Computed values

## Li2S2 (Pnma)
DFT (r2SCAN) results
volume: 19.9 Å³/atom

## Y3Mg2N4Cl (#156)
hybrid DFT (HSE06) results
calculated least direct gap: 2.44 eV

## Li4Mo3O11 (#5), no spin
DFT (r2SCAN) results
energy of formation: -2.22 eV/atom

## CsAuO2 (#63)
hybrid DFT (HSE06) results
calculated band gap: 3.31 eV

## La2MnTiO6 (P21/c)
r²SCAN+U results
net moment: 0.00 μB/atom

## Co2GeO4 (#227)
a test of r²SCAN+U's magnetic order (no splitting calculated) results
mean altermagnetic splitting in HSE06: 0.000 eV

## KBi2CuS4 (#36)
r²SCAN+rVV10 results
volume: 24.2 Å³/atom
expt.: volume 24.71 Å³/atom (diffraction)

## YAg2Si2 (I4/mmm)
DFT (r2SCAN) results
density: 6.53 g/cm³
energy above competing phases: -24 meV/atom
states at Fermi level: 0.19 per eV per atom

## RbNaMn2O4 (#59)
r²SCAN+U+rVV10 results
volume: 12.4 Å³/atom

## NaMnO2 (#59)
r²SCAN+U results
net moment: 0.00 μB/atom

## BiInO3 (#62)
r²SCAN+rVV10 results
density: 9.08 g/cm³
energy above competing phases: 23 meV/atom
cohesive energy: 4.35 eV/atom

## VMn6Ir6 (#65)
DFT (r2SCAN) results
remark: the magnetic order is undecided
largest atomic moment: 3.72 μB
magnetisation: 0.00 T
size of the spin polarisation at Fermi level: 0.0 %
lead of parallel spins over the best other order: -432 meV per magnetic atom